Task: estimate the r2SCAN+D3(BJ) result for CuBr2 (C2/m) (-0.8% biaxial strain in the (001) plane).
Answer: unit cell dimension a 7.120 Å, b lattice parameter 3.432 Å, cell parameter along the c axis 6.838 Å, theoretical density 5.077 g/cm^3, average distance from each atom to its closest neighbor 2.405 Å and min. Br–1NN distance 2.405 Å
Experiment gives CuBr2 (monoclinic layered, quasi-1D chains, C2/m) a = 7.2, b = 3.5, c = 7 Å (298 K, powder XRD, on the paper's own axes). Experiment gives unstrained CuBr2 (monoclinic, C2/m) a density of 4.77 g/cm³ (298 K).